Computed values

formula & space group & system & method & remark & result & observed \\
\hline
orthorhombic Ag2CdS2Se2Sn & Fmm2 & - & DFT-LDA & - & volume 24.8 Å³ per atom & - \\
rhombohedral Cd2S3TeZn2 & R3m & -3% biaxial strain in the (0001) plane, other dimensions held & r²SCAN & without LO-TO splitting & highest zone-center phonon frequency 352 cm⁻¹ & - \\
LiGaS2 & P-4m2 & - & PBEsol+D3(BJ) & doubtful & hole mass (harmonic mean over directions) 0.634 m_e & - \\
Al2MgO4 spinel & Fd-3m & -1.2% uniaxial strain along [111] & r2SCAN+D3(BJ) & - & lowest optical phonon at the zone centre (negative if imaginary) 264.2 cm⁻¹; mean electronic relative permittivity 2.893; long-wavelength refractive index (mean over directions) 1.701; birefringence (extraordinary less ordinary index) -0.006 & unstrained Al2MgO4 (Fd-3m): electronic permittivity = 3 (square of refractive index); unstrained Al2MgO4 (spinel, Fd-3m): refractive index = 1.718 (at 589 nm) \\
monoclinic Al4GeO8 & C2/m & - & r²SCAN & - & static dielectric constant 8.3 & - \\
cubic AlCu2Ni & F-43m & - & r2SCAN+rVV10 & - & volume 11.5 Å³ per atom & - \\
V3B4 & Immm & - & GGA-PBEsol & - & electron-phonon coupling constant λ 0.258; electrons' mean free path at 300 K 10.45 nm & - \\
MgScPtAg & F-43m & - & HSE & doubtful: it includes the strain energy of another functional's geometry & formation energy -0.76 eV per atom & - \\
CuAl & Cmme & on the lattice of AgAl & r²SCAN & doubtful & density of states within about 0.2 eV of the Fermi level 0.312 states/eV per atom & - \\
orthorhombic La2Ru2Zn & Immm & - & r2SCAN-L & - & volume 21.7 Å³ per atom & - \\
cubic Cu4NbPt & F-43m & +1.6% biaxial strain in the (110) plane, other dimensions held & r²SCAN & - & mean distance to the nearest neighbour 2.538 Å; shortest distance from Pt to its first shell of neighbours 2.814 Å; longest distance from Pt to its first shell of neighbours 2.979 Å & - \\
ZrCo2P2 & P-3m1 & +2% uniaxial strain along [11-20] & GGA-PBEsol & - & lowest optical phonon at the zone centre (negative if imaginary) 166.8 cm⁻¹ & - \\
trigonal KLiTe2Zn & P3m1 & - & GGA-PBEsol & - & mean electron effective mass 0.13 electron masses & - \\
monoclinic Ag2BaF8Ti & P2/m & -1.5% biaxial strain in the (100) plane & r²SCAN & without LO-TO splitting & highest zone-center phonon frequency 592 cm⁻¹ & - \\
rhombohedral Al6Si5 & R-3c & - & PET-MAD-S 1.6 (machine-learned potential) & - & volume 19.2 Å³ per atom & - \\
monoclinic Cd3CoNi2Pt6 & C2/m & - & GGA-PBEsol & without LO-TO splitting & highest zone-center phonon frequency 235 cm⁻¹ & - \\
tetragonal AgMg4Rb3Sb4 & I4mm & - & GGA-PBEsol & - & formation energy -0.43 eV per atom & - \\
monoclinic Ag2CdGeSe2Te2 & C2 & - & PET-MAD-S 1.6 (machine-learned potential) & without LO-TO splitting & highest zone-center phonon frequency 245 cm⁻¹ & - \\
monoclinic H6Hf2Te3Zr & Cm & - & PET-OMAD-S (machine-learned potential) & - & formation energy -0.62 eV per atom & - \\
tetragonal CsInS2 & I-4m2 & - & PET-OMAD-S (machine-learned potential) & - & bulk modulus 34 GPa & - \\
rhombohedral ordered Cd0.2Zn0.8S & R3m & - & HISS & - & mean electron effective mass 0.21 electron masses & - \\
monoclinic Hg2O4W & C2/c & - & DFT-LDA & - & formation energy -1.59 eV per atom & Hg2O4W (phase not stated): formation enthalpy = -958 kJ/mol (298 K) \\
NaTiSe2 & I-4m2 & - & HSE & - & lowest optical phonon at the zone centre (negative if imaginary) 43.02 cm⁻¹ & - \\
tetragonal Ge2NbO8Sc & I-4 & - & r²SCAN & doubtful & hole mass (harmonic mean over directions) 1.581 m_e & - \\
Zr3Ti3Sn2P & P-62m & on the lattice of Zr3Ti3Ge2P & HSE & - & density of states within about 0.2 eV of the Fermi level 0.216 states/eV per atom & - \\
orthorhombic Ga2In2N5Sc & Imm2 & - & DFT-LDA & - & volume 13.2 Å³ per atom & - \\
hexagonal BaGeZn & P6_3/mmc & on the lattice of CaZnGe & HISS & - & computed band gap 0.00 eV & - \\
BeTe & F-43m & +2.25% shear strain between [110] and [001] & MACE-MPA-0+D3(BJ) (machine-learned potential) & without LO-TO splitting & highest zone-center phonon frequency 484 cm⁻¹ & BeTe (F-43m): highest zone-centre phonon = 461 cm⁻¹ (film, Raman scattering) \\
monoclinic Cd2Cl8PdRb2 & C2/m & - & optB86b-vdW & doubtful & hole mass (harmonic mean over directions) 3.592 m_e & - \\
tetragonal AuSiSn2Sr & I4mm & - & HSE12s & - & computed band gap 0.00 eV & - \\
orthorhombic AsPRu4Si2Sr2 & Amm2 & -3% uniaxial strain along [010] & GGA-PBEsol & without LO-TO splitting & highest zone-center phonon frequency 405 cm⁻¹ & - \\
BaPd2As2 & P4/mmm & - & r²SCAN & without LO-TO splitting & highest zone-center phonon frequency 217 cm⁻¹ & - \\